First-principles data

formula  symmetry  system  functional  remark  result  lab value
InS  -  nanosheet, uniaxial strain ε<sub>xx</sub> = +4.5%, x ∥ shortest lattice vector  PET-OMAD-S (machine-learned potential)  -  wavenumber of the lowest-lying optical phonon at the Brillouin zone centre (negative if imaginary) 35.66 cm-1  -
Sr<sub>2</sub>SnTiO<sub>6</sub>  P4/mmm  -  SevenNet-l3i5 (machine-learned potential)  -  average volume per atom 13 Å³ per atom  -
Fe<sub>3</sub>Co<sub>2</sub>Ni<sub>7</sub>  Amm2  under uniaxial strain of -1% in the [001] direction  PBEsol  -  net spin moment 1.3 μB per atom  -
InBPAs  R3m  -  r²SCAN  without LO-TO splitting  highest-frequency Γ mode without LO–TO splitting 718 cm-1  -
ZnCdGa<sub>4</sub>O<sub>8</sub>  F-43m  -  HSE06@PBE  -  calculated electronic band gap 3.6 eV  -
ScYSi<sub>2</sub>O<sub>7</sub>  C2  -  SevenNet-l3i5 (machine-learned potential)  -  average volume per atom 13 Å³ per atom  -
BiSbSTe2  -  sheet, -0.5% biaxial strain in its plane  PBE  -  energy difference ΔE with respect to the unstrained lattice 0.552 meV atom⁻¹; average in-plane stress (tensile positive) -0.430 N/m  -
rutile TiO2  P42/mnm  at 6 GPa  CHGNet 0.3.0 (machine-learned potential)  -  average volume per atom 10 Å³ per atom  TiO2 (P42/mnm) at ambient pressure: volume 10.39 Å³/atom (diffraction)
TaSbO<sub>5</sub>  P2/m  +2.4% biaxial strain parallel to (001), zero out-of-plane strain  r²SCAN  doubtful: it includes the strain energy of another functional's geometry  energy difference ΔE with respect to the unstrained lattice 45.84 meV atom⁻¹  -
Eu<sub>2</sub>STe  P4/mmm  -  PBEsol+U  -  net spin moment 3.5 μB per atom  -
In<sub>2</sub>Ga<sub>3</sub>P<sub>3</sub>As<sub>2</sub>  Cm  under biaxial strain of -0.75% in the (100) plane  PET-OMAD-S+D3(BJ) (machine-learned potential)  -  energy difference ΔE with respect to the unstrained lattice 1.115 meV atom⁻¹; direction-averaged in-plane stress σ<sub>ip</sub> (positive for tension) -1.040 GPa  -
As<sub>2</sub>Se<sub>3</sub>  C2/m  under biaxial strain of -2% in the (100) plane  PET-OMat-S+D3(BJ) (machine-learned potential)  without LO-TO splitting  highest-frequency Γ mode without LO–TO splitting 250 cm-1  -
CrOBr  -  nanosheet  r²SCAN  -  valence band maximum below the vacuum level 6.0 eV  -
hexagonal close-packed Ru  -  pressure: 5 GPa  MS2  -  average DOS within approximately ±0.2 eV of the Fermi level 0.764 states/eV per atom; mean carrier speed at the Fermi energy 6.733 10⁵ m/s  -
TaNbO<sub>5</sub>  P2<sub>1</sub>/m  -  AM05  doubtful: it includes the strain energy of another functional's geometry  E − E(P2/m ordering) 0.275 meV atom⁻¹  -
AuInSn  F-43m  -  PBEsol  -  elastic stiffness coefficient c<sub>44</sub> 15.99 GPa; Poisson's ratio (Hill) 0.395; longitudinal acoustic velocity (polycrystalline average) 3.133 km s⁻¹; v<sub>t</sub> (polycrystal) 1.304 km s⁻¹; elastic Debye temperature θ<sub>D</sub> 152.4 K  -